Simulation summary

formula	symmetry	case	functional	remark	result	lab value
Bi1 Ge2 Y2	P4/mbm	V_{Ge}^0 center, relative to the pure elements, supercell of 30 atoms	GGA-PBEsol	-	ΔEf 0.9 eV	-
hexagonal HgO	-	Cu_{Hg} center, on 1 of 12 sublattice sites	PBEsol+SOC	-	computed widest band gap in the vicinity of the Fermi level 0.497 eV; computed energy of the lowest unoccupied state relative to the highest occupied state 0.497 eV	undoped HgO (Pnma): band gap = 2.2 eV (at an unstated temperature)
C3 Cu2 S3	P-1	-	HSE	doubtful: the average over energy may be far from the value at the Fermi level itself, and can even change the other way	density of states within about 0.4 eV of the Fermi energy 0.111 states/eV per atom	-
C1 Te2 Y4	P-1	Si_{C} center, on 1 of 5 sublattice sites	HSE12s	-	density of states within about 0.4 eV of the Fermi energy 0.511 states/eV per atom	-
TaNb14Mo	P4/mmm	neutral Nb vacancy (site 3 of 5), 32-atom cell	r²SCAN	-	avg. 1NN radial relaxation around the defect (+ outward, − inward) -0.126 Å; maximum host-atom displacement Δr_max 0.127 Å	-
Ge1 Sb3 Sc1 Te7	P3m1	Ge_{Te}^0 center (site 2 of 7), relative to the pure elements, supercell of 36 atoms	rVV10	-	ΔEf 1.3 eV	-
ordered MoS1.25Se0.5Te0.25	-	Sb_{Se} center (site 2 of 2) in a sheet, on 1 of 8 sublattice sites	r²SCAN	doubtful	IP 5.4 eV	-
Heusler ScPd2Sn(110) surface	-	11.5 Å thick film	PET-OMat-S (machine-learned potential)	-	surface energy per unit area 1.0 J/m^2	-